Simulation summary

r2SCAN+rVV10 predicts that Bi substituting for Ti in Ag4TiTe4 [I-42m] (1 in 4) (remark: doubtful: it includes the strain energy of another functional's geometry) has a substitution energy E_sub of 3.23 eV.
MS1 predicts that AgPtAu2Al4 [P21, #4] has an electronic DOS in a window of about ±0.4 eV centered on the Fermi energy of 0.175 states/eV per atom.
HSE06 gives a (100)-oriented surface of Mg5In [Amm2, #38] (t_film = 6.5 Å) a vacuum work function of 3.29 eV.
PBEsol+DMFT gives Mn3P [Cmcm, #63] (remark: not the ground state) a calculated band gap of 0.00 eV. In the lab, Mn3P (I-4) shows a band gap of 0 eV (a metal, no gap).